{"compound": "wurtzite SiC", "method": "MACE-MPA-0 (machine-learned potential)", "cell volume per atom [Å^3/atom]": 10.6, "experimental value": "volume 10.34 Å³/atom (diffraction)"}
{"compound": "HfZr6In", "space_group": "Amm2", "system": "+1.6% uniaxial strain along [001]", "method": "DFT (PBEsol)", "cell volume per atom [Å^3/atom]": 22.0}
{"compound": "LaFeSi3", "space_group": "I4mm", "system": "-4.5% uniaxial strain along [110]", "method": "vdW-DF", "electronic density of states near the Fermi level (within about 0.2 eV) [states/eV per atom]": 0.459}
{"compound": "Ni2AgPb", "space_group": "P4/mmm", "method": "MACE-MPA-0 (machine-learned potential)", "formation energy from the elements [eV per atom]": 0.23}
{"compound": "BiAsOS₂", "space_group": "P4/nmm", "method": "rev-vdW-DF2", "cell volume per atom [Å^3/atom]": 19.1}
{"compound": "KBiSeTe", "space_group": "R3m", "method": "DFT-LDA", "remark": "doubtful", "direction-averaged hole mass m_h (harmonic mean) [m0]": 1.327}
{"compound": "Ag2B2S2TeSe", "space_group": "C2", "method": "HSE06 hybrid DFT", "cell volume per atom [Å^3/atom]": 18.5}
{"compound": "NpAs₂", "space_group": "P4/nmm", "method": "r2SCAN meta-GGA", "net magnetization [Bohr magnetons per atom]": 1.01}
{"compound": "YIrIn", "space_group": "C2/m", "system": "on the lattice of YCoIn", "method": "r2SCAN+rVV10", "theoretical band gap [eV]": 0.00}
{"compound": "Ga₂AlAs₃", "space_group": "Cmc2₁", "system": "-1% uniaxial strain along [100]", "method": "r2SCAN meta-GGA", "cell volume per atom [Å^3/atom]": 22.7}
{"compound": "Co₂C", "space_group": "Pnnm", "system": "-0.8% uniaxial strain along [001]", "method": "SevenNet-l3i5 (machine-learned potential)", "cell volume per atom [Å^3/atom]": 9.1, "experimental value": "unstrained Co2C (Pnnm): volume 9.38 Å³/atom (diffraction)"}
{"compound": "Ar", "space_group": "Fm3̄m", "system": "at 4 GPa", "method": "r2SCAN+D3(BJ)", "Hill-averaged shear modulus G_H [GPa]": 10.12, "isotropic Young's modulus in the Voigt–Reuss–Hill (VRH) scheme [GPa]": 26.68, "C11 [GPa]": 31.81, "C12 [GPa]": 20.89, "C44 [GPa]": 15.27, "experimental value": "Ar (solid, Fm-3m) at ambient pressure: shear modulus 1 GPa (76.8 K, Hill average of single-crystal elastic constants), Young's modulus 3.5 GPa (0 K)"}
{"compound": "TiNi₂Ga", "space_group": "P4/mmm", "method": "DFT-LDA", "electronic density of states near the Fermi level (within about 0.2 eV) [states/eV per atom]": 0.812, "Fermi-surface average of v_F [10⁵ m/s]": 2.617}
{"compound": "TiCo₂Si₆", "space_group": "P3̄m1", "method": "PET-OMat-S (machine-learned potential)", "lowest zone-center optical phonon frequency (negative if imaginary) [cm-1]": 120.2}
{"compound": "La₃RuSn", "space_group": "Pm3̄m", "method": "PET-OMat-S (machine-learned potential)", "remark": "without LO-TO splitting", "ω_max(Γ) [cm-1]": 121}
{"compound": "CsB3S5", "space_group": "P1", "system": "+1.5% uniaxial strain along [100]", "method": "optB88-vdW", "electron effective mass m* [m0]": 1.20}